When β-Ga2O3 (space group C2/m) (+1.5% biaxial strain in the (010) plane) is calculated with MACE-MPA-0 (machine-learned potential), the energy relative to the unstrained cell is 4.562 meV/atom and the mean in-plane stress, positive in tension is 4.381 GPa.
When iridium cobalt silicide (IrCoSi<sub>2</sub>) (space group P2<sub>1</sub>, monoclinic) (under biaxial strain of +1% in the (001) plane) is calculated with DFT-PBEsol, the energy relative to the unstrained cell is 2.281 meV/atom and the mean in-plane stress, positive in tension is 3.113 GPa.
We ran RPBE on the Ti-W-Al-Co compound TiWAl<sub>2</sub>Co<sub>2</sub> (space group Imm2, orthorhombic) and found that its density of states within about 0.2 eV of the Fermi level is 1.236 states/eV per atom.
We ran LDA+U on magnesium titanium tin oxide (Mg<sub>2</sub>TiSnO<sub>6</sub>) (space group R3, rhombohedral) and found that its mean electron effective mass is 0.65 m_e.
In experiments on unstrained MgCo6Ge6 (P6/mmm), the volume is 13.27 Å³/atom (diffraction). We ran DFT-PBEsol on magnesium cobalt germanide (MgCo<sub>6</sub>Ge<sub>6</sub>) (space group P6/mmm, hexagonal) (under biaxial strain of -0.5% in the (10-10) plane) and found that its volume is 12.6 Å³/atom.
We ran PET-OMat-S (machine-learned potential) on the Ru-Ir-Co compound Ru<sub>3</sub>Ir<sub>2</sub>Co (space group C2/m, monoclinic) (under biaxial strain of +0.5% in the (100) plane) and found that its energy relative to the unstrained cell is 1.287 meV/atom and its mean in-plane stress, positive in tension is 2.975 GPa.
Experimentally, RbBr (Fm-3m) has a volume of 40.65 Å³/atom (diffraction). We ran SevenNet-0+D3(BJ) (machine-learned potential) on rock-salt rubidium bromide and found that its volume is 40.8 Å³/atom.
In experiments on unstrained BiTe (tsumoite, P-3m1), the density is 8.23 g/cm³ (calculated from X-ray cell). We ran DFT-PBE on BiTe (bismuth monotelluride) (space group R-3m, rhombohedral) (under biaxial strain of -0.5% in the (0001) plane) and found that its lattice constant a is 4.814 Å, its lattice constant c is 10.07 Å, its density is 8.300 g/cm³, its mean distance to the nearest neighbour is 3.246 Å, its shortest distance from Bi to its first shell of neighbours is 3.246 Å and its longest distance from Bi to its first shell of neighbours is 3.246 Å.